Simulation summary

Ru3Al2Si (Cmmm)
functional: r²SCAN+rVV10
volume per atom: 13 Å³/atom

Ga5AlN6 (P31m)
functional: r²SCAN
volume per atom: 11 Å³/atom

Ag2TiS3 (Cc)
functional: r²SCAN0
volume per atom: 23 Å³/atom

SrIn2S2Se2 (Cccm)
functional: SG4
volume per atom: 27 Å³/atom

NbSbP2O10 (P4mm), -0.8% biaxial strain in the (001) plane
functional: PBEsol
volume per atom: 12 Å³/atom

MgZnGe2As4 (I-4)
functional: HSE06
volume per atom: 24 Å³/atom

W3TiC4 (Cmm2)
functional: r²SCAN
volume per atom: 10 Å³/atom

RbCsAg3AuAs2 (Cm)
functional: PBEsol
volume per atom: 33 Å³/atom

Ba4SiGeO8 (Pmn21), at 4 GPa
functional: rigid-ion Morse (force field)
volume per atom: 16 Å³/atom

MgZrAg (P4/nmm)
functional: LDA
volume per atom: 19 Å³/atom

Ni3Sb (Pm-3m)
functional: TPSS
volume per atom: 13 Å³/atom
experimental value: Ni3Sb (Pmmn): volume = 13.02 Å³/atom (diffraction)

CsNaPtH2 (R3m)
functional: r²SCAN
volume per atom: 28 Å³/atom

LaRuIrB2 (I-4m2)
functional: vdW-DF
volume per atom: 16 Å³/atom

Ca4As2ClBr (P2/m)
functional: HSE12s
volume per atom: 28 Å³/atom

CsK4CuO2S (P4/mmm)
functional: r²SCAN
volume per atom: 28 Å³/atom

La2Ru2GeSi (P4mm)
functional: r²SCAN+SOC
volume per atom: 22 Å³/atom

Mg3Ir2RhAl3 (P-62m)
functional: LDA
volume per atom: 15 Å³/atom

HfNi6Ge (P-6m2)
functional: HSE12
volume per atom: 12 Å³/atom

Ca2Ga4Se3S5 (Pm)
functional: r²SCAN
volume per atom: 23 Å³/atom

Ba2Pd2TeSe (C2/m)
functional: PBEsol
volume per atom: 26 Å³/atom

Tl2Pb2S3 (C2/m), -1% biaxial strain in the (001) plane
functional: vdW-DF-cx
volume per atom: 28 Å³/atom

Sn2GeSi9 (P3m1), +2.4% uniaxial strain along [0001]
functional: GFN1-xTB (tight binding)
volume per atom: 24 Å³/atom

Ga4Sn (C2/m)
functional: PBEsol
volume per atom: 21 Å³/atom

CaPdRhP2 (I-4m2)
functional: PBEsol
volume per atom: 16 Å³/atom